Hf5TiC6 (C2/m, No. 12) by DFT (r2SCAN) -> E_f -1.0 eV/atom
HgAsP (R3m, No. 160) by r2SCAN+rVV10 -> calculated VBM–CBM gap 0.6 eV
Ti2Mn4Al3 (I4/mmm) by DFT (r2SCAN) -> maximum local moment m_max 3.28 μ_B, μ_0M_s 0.00 T, absolute spin polarisation at the Fermi level 0.00 %, lowest energy among non-FM spin configurations, referenced to FM -69 meV per magnetic atom
Hf2MoSi2 (P4/mbm), (310) surface by DFT (r2SCAN) -> specific surface energy 2.5 J m-2
CsSbO2 (C2/c, No. 15) by DFT (r2SCAN) -> atomic volume 24 Å³/atom
antifluorite Li2Te (Fm-3m, No. 225) by r2SCAN+rVV10 -> calculated VBM–CBM gap 2.9 eV
NaBS2 (R-3c, No. 167) by r2SCAN+rVV10 -> atomic volume 20 Å³/atom [measured: volume 20.65 Å³/atom (diffraction)]
BaP2 (P21/c, No. 14) by hybrid DFT (HSE06) -> calculated direct band gap 1.15 eV, calculated band gap in the presence of spin-orbit coupling 1.15 eV